First-principles data

PBE gives a (010) slab of Ta2NbC3 [Immm] (t_film = 6.7 Å) a work function Φ of 3.65 eV.
PBEsol gives a (010) slab of marcasite-type osmium diphosphide (t_film = 17.7 Å) a surface energy σ of 2.15 J/m2.
GFN1-xTB (tight binding) predicts that the neutral v(C) defect in Si3C [P-4m2] (32 atoms per supercell) has a DOS within ~0.4 eV of EF of 0.178 states/eV per atom.
SevenNet-0 (machine-learned potential) gives MnNiTiO4 [Imma] (remark: not the ground state) a polycrystalline shear wave velocity of 3.254 km/s and a Debye temperature ΘD from the average sound velocity of 485.7 K.
PBE predicts that the Br(S) defect in ordered Cd0.25Zn0.75Se0.25S0.25Te0.5 [Cm] (1/4 substitution) has a ΔE_sub of 0.84 eV.
PBEsol predicts that a (010) slab of orthorhombic zinc monoantimonide [Pbca] (t_film = 11.5 Å) has an average nearest-neighbor distance of 2.599 Å, a height difference between the highest and lowest nuclei in the film of 9.652 Å and a minimum interatomic distance of 2.545 Å.
PBEsol predicts that ordered Ga0.8Al0.2P0.4As0.6 [Cm] has an electron band mass of 0.08 m₀.
PET-OMAD-S (machine-learned potential) predicts that a (100) slab of Li3Cl2I [I4/mmm] (t_film = 9.7 Å) (remark: doubtful: the cell's symmetry or starting geometry may have kept it from a lower structure) has a surface energy σ of 0.22 J/m2.
SevenNet-l3i5 (machine-learned potential) gives Hf2SnSiO8 [P-1] a B0 of 206 GPa.
PBE predicts that a (001) slab of OII-hafnium dioxide (t_film = 6.5 Å) has a surface energy σ of 0.76 J/m2.
MACE-MPA-0 (machine-learned potential) gives ordered In0.5Ga0.5P0.25As0.5Sb0.25 [Pm] a polycrystalline longitudinal sound velocity of 4.109 km/s, a polycrystalline shear wave velocity of 2.194 km/s and a Debye temperature ΘD from the average sound velocity of 242.0 K.
PBEsol gives a (101) slab of ditantalum silicide (≈10 Å thick, Si → Ni substitution at the outermost Si sites) a work function Φ of 4.38 eV.
PET-OMAD-S (machine-learned potential) gives TiS [P63/mmc] an average volume per atom of 14.3 A^3/atom. In experiments on it, the volume is 15.18 Å³/atom (diffraction).
RPBE gives the neutral Sb(Se) defect (6-fold site) in rhombohedral antimony(III) selenide [R-3m] (35-atom supercell, Sb-rich conditions) (remark: doubtful: it includes the strain energy of another functional's geometry) a formation energy E_f of 1.07 eV.
PBE gives MnP-type palladium monosilicide [Pnma] (remark: doubtful: it includes the strain energy of another functional's geometry) a heat of formation of -0.53 eV/atom. When it is measured, the formation enthalpy is -54 kJ/mol.
EAM (force field) gives a (010) slab of W3Re [Immm] (t_film = 4.4 Å) a surface energy σ of 2.29 J/m2.
PBE gives a (101) slab of HfWO4 [P4/mmm] (t_film = 8.6 Å) a work function Φ of 3.95 eV.
LDA predicts that the neutral Se(Te) defect in a sheet of Sb2Se2Te (35 atoms per supercell) has a distance between the outermost atomic planes of 6.912 Å, an average outward relaxation of the first-neighbor shell around the defect of -0.024 Å and a maximum host-atom displacement Δr_max of 0.039 Å.
PBEsol+D3 predicts that a (100) slab of ordered Ga0.8Al0.2P0.2As0.8 [Imm2] (t_film = 6.0 Å) has an electron affinity χ of 4.83 eV.
r2SCAN gives a (001) slab of CoAl6 (≈13 Å thick, Al → Cu substitution at the outermost Al sites) a work function Φ of 4.52 eV.
r2SCAN predicts that the Sb(Si) defect (site 1 of 5) in SnSi5C6 [Cm] (1/10 substitution) has a cell length a of 16.63 Å, a b-axis length of 3.193 Å, a c of 5.564 Å, an average of the 4 shortest interatomic distances from the doping site of 2.082 Å and a per-atom volume change ΔV/V0 of 3.672 %.
PBEsol gives Ag2Al2Se3S [C2] an average volume per atom of 23.1 A^3/atom.
PBE gives Ca2ZrHfO6 [R3m] an average volume per atom of 14.2 A^3/atom.
PBE predicts that the (11-20) surface of Si3CGe2 [P3m1] (7.3 Å film) has a DOS within ~0.2 eV of EF of 0.229 states/eV per atom.
LDA predicts that the Ga(Sn) defect in ordered Sn0.25Ge0.25Si0.5O2 [Immm] (1/4 substitution) (remark: doubtful: it includes the strain energy of another functional's geometry) has a ΔE_sub of -0.16 eV.
r2SCAN gives ordered LiTa0.5Nb0.5O3 [R3] a Debye temperature ΘD from the average sound velocity of 545.6 K.
PBEsol predicts that the (001) surface of rutile GeO2 [P42/mnm] (8.7 Å film) has a surface energy σ of 2.21 J/m2.
PBEsol predicts that BeZn3S3Se [R3m] has an electron band mass of 0.18 m₀.
PBE predicts that a (010) slab of Sn3Te2 [P21/m] (t_film = 4.0 Å) has a calculated lowest direct band-gap energy E_dir of 0.287 eV.
revTPSS gives the Sb(Si) defect in disilicon dinitride oxide [Cmc21] (1/12 substitution) (remark: doubtful: it includes the strain energy of another functional's geometry) a ΔE_sub of 6.08 eV.
GFN1-xTB (tight binding) predicts that a vanadium-on-W substitution (next to 3 S and 3 Se) in ordered NbWS2.5Se1.5 [P3m1] (dopant: V, 12.5%) has a DOS within ~0.4 eV of EF of 0.630 states/eV per atom.
SevenNet-0 (machine-learned potential) predicts that the Ir(Pt) defect in CoPtNi [P3m1] (1/9 substitution) has a ΔE_sub of 0.01 eV.